Simulation summary

We ran GGA-PBEsol on NbZrBa2O6 in No. 123 and found that its density of electronic states g(E) within roughly 0.2 eV on either side of the Fermi level is 0.241 states/eV per atom.

We ran GGA-PBE on strontium nitride bromide in No. 166 and found that its static relative permittivity is 15.8.

When Cu3Co3Fe2 in No. 115 is calculated with GGA-PBEsol, the density of electronic states g(E) within roughly 0.2 eV on either side of the Fermi level is 0.706 states/eV per atom, the spin polarization ratio near the Fermi energy is -53.80 % and the maximum site-projected spin moment is 2.734 μB.

We ran r²SCAN on Cr4KCsO9 in No. 12 and found that its net magnetization is 0.53 Bohr magnetons per atom.

When 2H-stannic sulfide is calculated with PBE+D3(BJ), the formation enthalpy is -0.56 eV atom⁻¹. Measurements on it find a formation enthalpy of -40 kcal/mol (298 K).

We ran PET-OMat-S (machine-learned potential) on hafnium disilicide in No. 181 and found that its Voigt–Reuss–Hill shear modulus is 77.74 GPa, its VRH Young's modulus is 194.7 GPa, its elastic stiffness coefficient c11 is 241.8 GPa, its elastic stiffness coefficient c12 is 68.34 GPa, its elastic stiffness coefficient c13 is 71.65 GPa and its elastic stiffness coefficient c33 is 274.7 GPa.

When Hf2ZrVO8 in Cmmm (-2.4% biaxial strain in the (001) plane) is calculated with GGA-PBEsol, the density of electronic states g(E) within roughly 0.4 eV on either side of the Fermi level is 0.300 states/eV per atom, the spin polarization ratio near the Fermi energy is 97.19 %, the maximum site-projected spin moment is 0.973 μB, the E_strain is 15.81 meV per atom and the average in-plane stress (tensile positive) is -8.951 GPa.

When ZrTi3O8 in P-4m2 (at 4 GPa) is calculated with GGA-PBE, the mean atomic volume is 12.1 Å³/atom.

When Ge3Si in No. 115 (+3% shear strain between [100] and [001]) is calculated with GGA-PBEsol, the lowest optical-branch frequency at the BZ center (negative for an imaginary mode) is 81.14 cm-1.

When L12 Pt3Fe is calculated with GGA-PBE (remark: not the ground state), the mean atomic volume is 14.9 Å³/atom. Experimentally, it has a volume of 14.42 Å³/atom (diffraction).

When Nb3MoO6 in R3 is calculated with LDA, the density of electronic states g(E) within roughly 0.2 eV on either side of the Fermi level is 0.625 states/eV per atom.

When LiAuI4 in P21/c is calculated with LDA, the effective mass of electrons is 0.61 m0.